How well do first-principles methods describe β-NaFeO2?

Volume: calculated: r2SCAN+U+rVV10 13.42 Å³/atom; PBE 13.82 Å³/atom; rVV10 13.66 Å³/atom; optB86b-vdW 13.45 Å³/atom; LDA 12.59 Å³/atom; vdW-DF2 14.15 Å³/atom; r2SCAN 13.44 Å³/atom; HSE06 13.63 Å³/atom; PBEsol 13.27 Å³/atom; MS2 13.42 Å³/atom; PBE0 13.61 Å³/atom; PET-OMATPES (a learned potential that was trained on r2SCAN), at its own relaxed structure and not DFT's 13.55 Å³/atom; r2SCAN+D3 13.28 Å³/atom; revPBE+D3 13.59 Å³/atom | lab: 13.60 Å³/atom (diffraction)
Néel temperature: calculated: r2SCAN 923 K | lab: 723 K (β, weak ferromagnetism sets in at same temperature)
Density: calculated: r2SCAN+rVV10 3.47 g/cm³; PBE+U 3.27 g/cm³; r2SCANh 3.43 g/cm³; HSE06 3.38 g/cm³; PBE0 3.38 g/cm³; r2SCAN+U+rVV10 3.43 g/cm³; r2SCAN 3.42 g/cm³; PBE 3.33 g/cm³; r2SCAN+U 3.39 g/cm³ | lab: 3.36 g/cm³ (β, orthorhombic, calculated from X-ray cell)
Formation energy: calculated: r2SCAN0 -1.996 eV/atom; r2SCAN -1.796 eV/atom; revPBE -1.447 eV/atom; HSE06 -1.797 eV/atom; rVV10 -1.664 eV/atom; LDA -1.637 eV/atom; PBE -1.526 eV/atom; vdW-DF3-opt2 -1.646 eV/atom; r2SCAN+U+rVV10 -1.778 eV/atom; PBEsol -1.513 eV/atom; vdW-DF-cx -1.562 eV/atom; r2SCAN+D4 -1.817 eV/atom; PBE0 -1.807 eV/atom; PET-OMATPES (a learned potential that was trained on r2SCAN), at its own relaxed structure and not DFT's -1.691 eV/atom | lab: -698.3 kJ/mol, or -1.809 eV/atom (formation enthalpy, orthorhombic, 298 K)